{"formula": "β-silicon nitride", "case": "initialized in the P63 phase", "xc": "PW91", "formation energy [eV/atom]": -1.25, "experimental value": "formation enthalpy -828 kJ/mol (powder, 298.15 K, fluorine combustion calorimetry)"}
{"formula": "ordered LiBr0.75Cl0.25", "sg": "Pm-3m, No. 221", "xc": "DFT (PBE)", "formation energy [eV/atom]": -1.67}